{"formula": "KAuC2", "sg": "P4/mmm", "xc": "HSE06", "unit-cell edge length a [Å]": 4.323, "lattice parameter c [Å]": 5.205, "crystal density [g/cm^3]": 4.440, "nearest-neighbor distance averaged over all atoms [Å]": 1.893}
{"formula": "MgTiIrGa", "sg": "F-43m", "xc": "r²SCAN", "calculated min. direct gap [eV]": 1.374}
{"formula": "Re9C2N", "sg": "P-62m", "xc": "PET-OMAD-S (machine-learned potential)", "V/N [Å^3/atom]": 12.2}
{"formula": "AgBiOSe", "sg": "P4/nmm", "case": "biaxially strained by +3% in the (110) plane, cell otherwise fixed", "xc": "PBEsol", "calculated min. direct gap [eV]": 0.299}
{"formula": "Ti6N", "sg": "P-31m", "xc": "r²SCAN", "ΔEf [eV/atom]": -0.62}
{"formula": "BiSBr", "sg": "P21/m", "experiment": "BiSBr (Pnma): volume = 26.00 Å³/atom (diffraction)", "xc": "optB88-vdW", "V/N [Å^3/atom]": 30.8}
{"formula": "CuZn3", "sg": "I4/mmm", "xc": "optB86b-vdW", "V/N [Å^3/atom]": 13.4}
{"formula": "Li2TiCl6", "sg": "R-3", "xc": "rev-vdW-DF2", "V/N [Å^3/atom]": 21.0}
{"formula": "CsLiSnBr6", "sg": "P312", "xc": "rev-vdW-DF2", "calculated Eg [eV]": 1.55}
{"formula": "Ir2Al3", "sg": "P-3m1", "xc": "r2SCAN+rVV10", "electronic density of states near the Fermi level (within about 0.2 eV) [states/eV per atom]": 0.498}
{"formula": "galena (PbS)", "experiment": "volume = 25.86 Å³/atom (120 K, diffraction)", "xc": "r2SCAN+SOC", "V/N [Å^3/atom]": 26.3}
{"formula": "In2Ga2AsP2Sb", "sg": "P2", "xc": "MS-PBEl", "calculated Eg [eV]": 0.15}
{"formula": "LaIr2Al2B", "sg": "P4/mmm", "xc": "PBEsol", "electronic density of states near the Fermi level (within about 0.2 eV) [states/eV per atom]": 0.676, "GH [GPa]": 78.20, "polycrystalline Young's modulus (Hill) [GPa]": 200.3, "C11 [GPa]": 319.3, "C12 [GPa]": 91.95, "C13 [GPa]": 83.66}
{"formula": "Ge3O4", "sg": "P21/c", "case": "uniaxial strain ε = +0.75% along [001]", "xc": "r2SCAN+rVV10", "strain energy per atom [meV atom⁻¹]": 0.300, "applied uniaxial stress (σ > 0 for tension) [GPa]": 1.064}
{"formula": "Cu5Sn", "sg": "R32", "xc": "PBEsol", "V/N [Å^3/atom]": 13.0}
{"formula": "ZrNb2C2", "sg": "Immm", "xc": "r2SCAN+SOC", "calculated Eg [eV]": 0.00}
{"formula": "Li2ThSnSe4", "sg": "P2/m", "case": "(001) in-plane biaxial strain of -1%", "xc": "HSE06", "calculated min. direct gap [eV]": 1.452}
{"formula": "ZnGa2SnN4", "sg": "Pmm2", "xc": "TASK", "calculated min. direct gap [eV]": 0.709}
{"formula": "Ga7AlN5As3", "sg": "P3m1", "case": "(0001) in-plane biaxial strain of -3%", "xc": "r²SCAN", "lowest zone-centre optic mode frequency (negative when imaginary) [cm^-1]": 48.89}
{"formula": "SrAc2S2H4", "sg": "I4/mmm", "xc": "SOGGA", "Debye characteristic temperature from elastic data [K]": 321.3}
{"formula": "InAl2P2As", "sg": "P3m1", "xc": "GFN1-xTB (tight binding)", "V/N [Å^3/atom]": 23.1}
{"formula": "RbFeF6", "sg": "R-3m", "case": "at the lattice parameters of RbRuF6", "xc": "PBEsol", "max. atomic spin moment ms [μ_B]": 2.243}
{"formula": "Li3AgBr4", "sg": "I-42m", "xc": "LDA", "V/N [Å^3/atom]": 24.1}
{"formula": "GaAl3Sb4", "sg": "Pmm2", "xc": "GW (G0W0@HSE06)", "calculated Eg [eV]": 1.63}
{"formula": "CaPtAu2", "sg": "P4/mmm", "xc": "r2SCAN+SOC", "ΔEf [eV/atom]": -0.59}
{"formula": "Ta2CoAl3", "sg": "R-3m", "case": "uniaxial strain ε = +1% along [11-20]", "xc": "LDA", "V/N [Å^3/atom]": 14.2}
{"formula": "Mo2IrNi", "sg": "Pmmm", "xc": "r²SCAN", "unit-cell edge length a [Å]": 2.706, "lattice parameter b [Å]": 3.881, "lattice parameter c [Å]": 5.300, "crystal density [g/cm^3]": 13.21, "nearest-neighbor distance averaged over all atoms [Å]": 2.621}
{"formula": "SrLaAg2Ga2", "sg": "P-3m1", "xc": "SevenNet-l3i5 (machine-learned potential)", "V/N [Å^3/atom]": 25.7}
{"formula": "Hf2WPt", "sg": "Fm-3m", "xc": "MACE-MPA-0 (machine-learned potential)", "V/N [Å^3/atom]": 17.9}
{"formula": "NiSn", "sg": "P6/mmm", "experiment": "NiSn (P63/mmc): volume = 18.18 Å³/atom (diffraction)", "xc": "HSE03", "V/N [Å^3/atom]": 17.0}
{"formula": "HfTaN", "sg": "P3m1", "case": "at the lattice parameters of HfZrN", "xc": "PBEsol", "lowest zone-centre optic mode frequency (negative when imaginary) [cm^-1]": 85.06, "phonon-limited basal-plane resistivity at 300 K [μΩ-cm]": 41.33, "phonon-induced electrical resistivity in the c direction at 300 K [μΩ-cm]": 25.41, "electron-phonon coupling constant λ": 0.276, "mean free path le of conduction electrons at 300 K [nm]": 8.514}
{"formula": "Pb4AsI5", "sg": "C2/m", "xc": "PET-OMat-S (machine-learned potential)", "K0 [GPa]": 12}